Formula, Space group, Case, expt., Functional, Result
Pd3 Pt1 Si4 Zr2, "P-4m2, tetragonal", -, -, PET-OMat-S (machine-learned potential), elastic stiffness constant C44 26.86 GPa; ν_H 0.391; v_L (polycrystal) 4.976 km/s; transverse sound velocity v_t of the polycrystalline aggregate 2.107 km/s; θ_D^el 280.1 K
Ag2 O2 Sr1, "P-3m1, trigonal", -, -, MACE-MPA-0 (machine-learned potential), elastic stiffness constant C44 36.94 GPa; ν_H 0.337; v_L (polycrystal) 4.265 km/s; transverse sound velocity v_t of the polycrystalline aggregate 2.117 km/s; θ_D^el 277.4 K
Co1 Mg1 O6 Zn4, "P3, trigonal", -, -, SevenNet-l3i5 (machine-learned potential), elastic stiffness constant C44 32.16 GPa; ν_H 0.367; v_L (polycrystal) 5.777 km/s; transverse sound velocity v_t of the polycrystalline aggregate 2.650 km/s; θ_D^el 384.3 K
Mo3 V1, "Fm-3m, cubic", at 5 GPa, -, HSE06, elastic stiffness constant C44 95.37 GPa; ν_H 0.315; v_L (polycrystal) 6.874 km/s; transverse sound velocity v_t of the polycrystalline aggregate 3.572 km/s; θ_D^el 488.1 K
Ni9 Sb1 Sn2, "P4/mmm, tetragonal", -, -, MACE-MPA-0 (machine-learned potential), elastic stiffness constant C44 94.97 GPa; ν_H 0.299; v_L (polycrystal) 5.362 km/s; transverse sound velocity v_t of the polycrystalline aggregate 2.872 km/s; θ_D^el 407.2 K
Ca2 Ga1 In1 N2, "P4mm, tetragonal", -, -, SevenNet-0 (machine-learned potential), elastic stiffness constant C44 25.24 GPa; ν_H 0.300; v_L (polycrystal) 4.677 km/s; transverse sound velocity v_t of the polycrystalline aggregate 2.502 km/s; θ_D^el 320.4 K
In2GaAlSb4, P3m1, -, -, PBEsol, elastic stiffness constant C44 18.94 GPa; ν_H 0.287; empirically estimated Vickers hardness 3.508 GPa; v_L (polycrystal) 3.822 km/s; transverse sound velocity v_t of the polycrystalline aggregate 2.091 km/s; θ_D^el 219.2 K
zinc telluride (ZnTe), "R3m, rhombohedral", -, "ZnTe (F-43m): Poisson's ratio 0.3 (isotropic average of measured elastic constants), longitudinal speed of sound 3.8 km/s (298 K); ZnTe (cubic, F-43m): Debye temperature 225 K (single crystal)", PET-OMat-S (machine-learned potential), elastic stiffness constant C44 17.11 GPa; ν_H 0.287; v_L (polycrystal) 3.537 km/s; transverse sound velocity v_t of the polycrystalline aggregate 1.934 km/s; θ_D^el 207.7 K